Calculated properties

- monoclinic ordered Pb₃Hg₀.₅Zn₀.₅Se₄ in #10: r2SCAN calculated smallest direct gap 1.027 eV
- rhombohedral KBiO₂ in #166: HSE06@PBE calculated smallest direct gap 2.872 eV
- trigonal Pb₃Zn₃TeS₂Se₃ in #157, same cell size and shape as Hg₃Zn₃TeS₂Se₃: HSE06@PBE calculated smallest direct gap 1.274 eV
- W₂SnS₅Se, atomically thin sheet: HSE06@PBE calculated smallest direct gap 0.796 eV
- rhombohedral ordered Sc₀.₈In₀.₂N in #166, +1.5% uniaxial deformation along [112̄0]: PBEsol calculated smallest direct gap 1.331 eV
- orthorhombic K₂NaGaAs₂ in #72: LDA calculated smallest direct gap 0.614 eV
- BaTiO3 in Amm2, +0.5% biaxial strain in the (001) plane: HSE06 calculated smallest direct gap 4.433 eV; vs experiment: unstrained BaTiO3 (tetragonal, P4mm): smallest direct gap 3.05 eV (single crystal, 298 K, from k^2 extrapolation, optical absorption edge)
- NaBaHfBiO6 in F-43m: HSE06@PBE calculated smallest direct gap 3.239 eV
- trigonal ScInAl₂O₆ in #164: PBEsol calculated smallest direct gap 3.094 eV
- rhombohedral ordered PbS₀.₅Se₀.₅ in #166: PBE0 calculated smallest direct gap 1.313 eV; vs experiment: PbS0.5Se0.5 (alloy, Fm-3m): band gap 0.33 eV (300 K)
- orthorhombic HfGeO₄ (hafnium germanate) in #65, same cell size and shape as HfSnO₄: HSE06@PBE calculated smallest direct gap 2.215 eV
- rock-salt rubidium bromide: GW (G₀W₀@PBEsol) calculated smallest direct gap 6.822 eV; vs experiment: band gap 7.4 eV (rocksalt)
- monoclinic ordered CuGa₀.₅Al₀.₅O₂ in #10, pressure: 10 GPa: HSE06 calculated smallest direct gap 3.108 eV
- monoclinic ordered GaP₀.₄As₀.₄Sb₀.₂ in #8, -4.5% biaxial strain in (001), no Poisson relaxation: GLLB-SC calculated smallest direct gap 1.315 eV
- orthorhombic Sc₂ZrO₅ in #36: PBE calculated smallest direct gap 4.399 eV
- LiAsO2 in P4mm, on the lattice of LiSbO2: HSE06@PBE calculated smallest direct gap 2.766 eV
- hexagonal ordered AlSe₀.₅S₀.₅ in #187, ε_biax = +1.5% in the (0001) plane: PBE+D3(BJ) calculated smallest direct gap 2.060 eV
- LiBiZr2S6 in Pmm2: HSE06@PBE calculated smallest direct gap 2.559 eV
- monoclinic ordered Ba₀.₅Sr₀.₅TiO₃ in #6, under uniaxial strain of +2.25% in the [010] direction, other dimensions fixed: PBE (remark: doubtful: the cells may differ in a second way, such as a distortion that only some of them made, so their differences needn't come from the stated change) calculated smallest direct gap 2.155 eV; vs experiment: Ba0.5Sr0.5TiO3 (alloy, Pm-3m): smallest direct gap 3.96 eV (film, optical transmittance)
- orthorhombic GaVO₄ (gallium orthovanadate) in #65: GW (G₀W₀@PBE) calculated smallest direct gap 1.517 eV
- hexagonal SnC (tin monocarbide) in #194: rev-vdW-DF2 (remark: doubtful: the gap is so narrow that the bands may be crossed or inverted) calculated smallest direct gap 0.165 eV
- SnGeS2 in P21/m: GW (G₀W₀@PBEsol) calculated smallest direct gap 1.322 eV
- ZnCd3Te4 in P-43m: r2SCAN+rVV10 calculated smallest direct gap 1.278 eV
- orthorhombic ZnInAlO₄ in #74, -1.5% uniaxial deformation along [010]: HSE03 calculated smallest direct gap 3.688 eV
- Ag5FI4 in I4/mmm: GFN1-xTB (tight binding) calculated smallest direct gap 1.652 eV
- rock-salt caesium chloride: HSE06@PBE calculated smallest direct gap 6.360 eV; vs experiment: CsCl (Pm-3m): band gap 8.3 eV
- orthorhombic SnWO₅ in #26: HSE06 calculated smallest direct gap 4.282 eV
- monoclinic ordered PbS₀.₂₅Se₀.₇₅ in #6, pressure: 6 GPa: HSE06@PBE calculated smallest direct gap 0.935 eV
- InGaZnO4 in R3m, -3% uniaxial strain along [11-20]: r2SCAN calculated smallest direct gap 1.657 eV; vs experiment: unstrained InGaZnO4 (R-3m): band gap 3.27 eV (powder, optical gap)
- trigonal InYO₃ in #156: r2SCAN calculated smallest direct gap 2.607 eV
- CdZn3O4 in Cm: HSE06@PBE calculated smallest direct gap 1.863 eV; vs experiment: CdZn3O4 (alloy, P63mc): band gap 2.46 eV (film, near-band-edge luminescence)
- CuAu-ordered Ga₀.₅Al₀.₅N in #115, -3% uniaxial deformation along [001]: GW (G₀W₀@PBE) calculated smallest direct gap 4.412 eV